Simulation summary

## zinc-blende AlAs (#216), +1% biaxial strain in the (001) plane
GGA-PBE results
remark: without LO-TO splitting
top zone-centre optical mode: 342 cm-1
experiment: unstrained AlAs (zinc blende, F-43m): highest zone-centre phonon = 363 cm⁻¹ (Raman)

## rhombohedral Al2AsSb (#160), +1% uniaxial strain along [11-20]
PET-MAD-S 1.6 (machine-learned potential) results
remark: without LO-TO splitting
top zone-centre optical mode: 353 cm-1

## tetragonal Ag2AlInTe4 (#82)
PET-MAD-S 1.6 (machine-learned potential) results
remark: without LO-TO splitting
top zone-centre optical mode: 293 cm-1

## hexagonal Ca3Ag3P2As (#174)
PET-OMat-S (machine-learned potential) results
remark: without LO-TO splitting
top zone-centre optical mode: 241 cm-1